Computed values

formula, symmetry, method, remark, result, measured
trigonal BaMn3O9Sr2, P-3m1, DFT-PBEsol, not the ground state, mass per unit volume 6.165 g/cm3; ⟨dNN⟩ 2.062 Å; a 5.406 Å; c-axis length 6.613 Å; average distance from the Mn site to its 6 nearest neighbors 1.911 Å, -
α-quartz SiO2, P3121, DFT-PBEsol, -, mass per unit volume 2.588 g/cm3; ⟨dNN⟩ 1.630 Å; a 4.950 Å; c-axis length 5.451 Å; minimum distance from Si to any other atom 1.630 Å, "density 2.65 g/cm³ (α-quartz (low quartz)), a = 4.913, c = 5.405 Å (low quartz (α quartz))"
tetragonal HfNbO6Pb2, P4/mmm, DFT-PBEsol, -, mass per unit volume 9.599 g/cm3; ⟨dNN⟩ 2.193 Å; a 4.075 Å; c-axis length 8.146 Å; average distance from the Pb site to its 12 nearest neighbors 2.881 Å, -
hexagonal B2Hf, -, DFT-r2SCAN, -, mass per unit volume 11.24 g/cm3; ⟨dNN⟩ 2.042 Å; a 3.133 Å; c-axis length 3.478 Å; average distance from the Hf site to its 12 nearest neighbors 2.509 Å, "density 11.2 g/cm³ (ceramic, bulk density), a = 3.133, c = 3.463 Å (polycrystal, 91.4% dense, X-ray diffraction)"
orthorhombic ordered InSb0.25As0.75, Cmmm, DFT-PBE, -, mass per unit volume 6.660 g/cm3; ⟨dNN⟩ 2.884 Å; a 8.342 Å; cell parameter along the b axis 11.73 Å; c-axis length 4.105 Å; average distance from the Sb site to its 6 nearest neighbors 3.020 Å, -
MoCrSb4, P2/m, DFT-PBEsol, -, mass per unit volume 7.820 g/cm3; ⟨dNN⟩ 2.685 Å; a 6.074 Å; cell parameter along the b axis 3.219 Å; c-axis length 6.897 Å; conventional unit-cell parameter β 90.29 deg, -
TaW2Nb2, I4/mmm, DFT-PBE, -, mass per unit volume 14.16 g/cm3; ⟨dNN⟩ 2.795 Å; a 3.250 Å; c-axis length 16.30 Å; average distance from the Nb site to its 8 nearest neighbors 2.832 Å, -
Cs6OI4, R-3c, DFT-PBEsol, -, mass per unit volume 4.149 g/cm3; ⟨dNN⟩ 3.213 Å; a 14.18 Å; c-axis length 18.22 Å; average distance from the I site to its first coordination shell 3.892 Å, -